Calculated properties

| Compound | Symmetry | System | Method | Result | experiment |
|---|---|---|---|---|---|
| layered LiNbO2 | - | -3% uniaxial strain parallel to [11-20] | evGW@r2SCAN | theoretical minimum direct energy gap 2.552 eV | - |
| wurtzite TeZn | P63mc | [1-100]–[11-20] shear strain: +3.6% | HSE06 | theoretical minimum direct energy gap 2.175 eV | TeZn (P63mc): band gap = 2.3 eV (nanostructure, micro-photoluminescence of single nanowires at room temperature) |
| CdH6Sr2 | Fm-3m | same cell size and shape as Ba2CdH6 | PBEsol | theoretical minimum direct energy gap 0.985 eV | - |
| LuN2V | P63/mmc | - | HSE06 | theoretical minimum direct energy gap 0.750 eV; polycrystalline shear modulus in the Voigt-Reuss-Hill approximation 176.2 GPa; E_VRH 428.9 GPa; C11 466.4 GPa; C12 144.8 GPa; C13 113.0 GPa | - |